Computed values

| compound | space group | system | experiment | theory | remark | net moment [μB/atom] |
|---|---|---|---|---|---|---|
| Co5GaAs | P4/mmm | - | - | rVV10 | - | 0.65 |
| Fe$_2$Ga$_2$Se$_5$ | P-3m1, trigonal | - | - | BEEF-vdW | not the ground state | 0.82 |
| Pu2SOF2 | P-4m2 | P-4m2 order with 100% unlike pairs | - | HSE12 | - | 1.67 |
| oxygen | P4$_1$2$_1$2, tetragonal | at 2 GPa | - | rVV10+SOC | - | 1.00 |
| Co3Ge2S2 | R-3m | +4.5% shear strain between [0001] and [1-100] | - | DFT-LDA | - | 0.07 |
| Mo$_2$Co$_3$Pt$_2$Ni | I-4m2, tetragonal | - | - | HSE12 | - | 0.63 |
| Mn$_4$Pt$_2$CuAu | C222, orthorhombic | - | - | GGA-PBEsol | - | 0.03 |
| RhFeBi$_2$O$_8$ | Cmmm, orthorhombic | - | - | HSE | - | 0.42 |
| Fe4Pt6CoNi | P4/mmm | at 4 GPa | - | GGA-PBEsol | - | 1.31 |
| Cr$_2$Pd$_3$Pt$_5$ | Pm, monoclinic | spins alternating (001) planes | - | HSE12s | - | 0.18 |
| Mo$_3$MnGa$_2$C$_2$ | P3m1, trigonal | - | - | BEEF-vdW | - | 0.24 |
| Co$_2$PtTiGe | Amm2, orthorhombic | at 6 GPa | - | MS-PBEl | - | 0.00 |
| Rh$_4$Co$_6$NiRu | P-1, triclinic | - | - | vdW-DF2 | - | 0.83 |
| rhombohedral bismuth iron oxide | R3c, rhombohedral | +1% biaxial strain in the (11-20) plane | BiFeO3 (perovskite): saturation moment per atom 0.01 μB (in a saturating field, 5 K, weak ferromagnetism of canted antiferromagnet, epitaxial film, SQUID magnetometry) | GGA-PBEsol | - | 0.00 |
| CrHfF$_6$ | R-3, rhombohedral | - | - | r²SCAN | - | 0.50 |
| PbMn$_2$Cl$_6$ | P-31m, trigonal | +2% uniaxial strain along [0001], other dimensions held | - | GGA-PBEsol | - | 1.11 |
| VMnIrRh | Pmmm, orthorhombic | +3% biaxial strain in the (001) plane | - | GGA-PBEsol | doubtful | 0.39 |
| D03 triiron silicide | - | -4.5% uniaxial strain along [111] | unstrained Fe3Si (Fm-3m): net moment 1.2 μB/atom (roughly) | DFT-LDA | - | 0.99 |
| CoNiCu$_3$ | Imm2, orthorhombic | at 10 GPa | - | GGA-PBEsol | - | 0.36 |
| MgMnCoPt | P-42m, tetragonal | +2% biaxial strain in the (100) plane, other dimensions held | - | HSE | - | 1.52 |
| FeRhPt | I4mm, tetragonal | +3.6% shear strain between [001] and [100] | - | r²SCAN+SOC | not the ground state | 1.37 |
| KRuBi$_2$O$_6$ | R3, rhombohedral | -3.6% biaxial strain in the (0001) plane | - | GGA-PBEsol | - | 0.11 |
| MnCo$_4$Al$_5$ | P4/mmm, tetragonal | - | - | GGA-PBEsol | - | 0.17 |
| TiTaO$_4$ | I-4m2, tetragonal | -0.8% biaxial strain in the (001) plane | - | r²SCAN | - | 0.14 |